[r2SCAN] Mn3Pb [P6_3/mmc, hexagonal]: density of states within about 0.2 eV of the Fermi energy = 0.695 states/eV per atom, DOS spin polarization near EF = -55.29 %, maximum atom-resolved spin moment = 4.051 μB
[PET-MAD-S 1.6 (machine-learned potential)] A-type Y2O3 [P-3m1], +2.4% biaxial strain in the (0001) plane: average volume per atom = 13.9 Å^3/atom [measured: unstrained Y2O3 (Ia-3): volume 14.87 Å³/atom (diffraction)]
[r2SCAN] AgKMgSSe [P-1, triclinic]: average volume per atom = 27.1 Å^3/atom
[r2SCAN] CuAg2Sn [I4/mmm]: crystal density = 9.536 g/cc, mean nearest-neighbour distance = 2.859 Å, a-axis length = 4.044 Å, c-axis length = 8.477 Å, ⟨dNN⟩ (Sn site, 12-fold coordination) = 2.906 Å
[optPBE-vdW] Au2BaSi2 [I4/mmm, tetragonal]: average volume per atom = 22.0 Å^3/atom
[SCAN+rVV10] Ag2LaZn [R-3m, rhombohedral]: calculated VBM–CBM gap = 0.00 eV
[r2SCAN] AgZn3InSe5 [P1]: formation energy per atom = -0.71 eV/atom
[PET-MAD-S 1.6 (machine-learned potential)] Au2SnSTe2 [P3m1]: average volume per atom = 24.1 Å^3/atom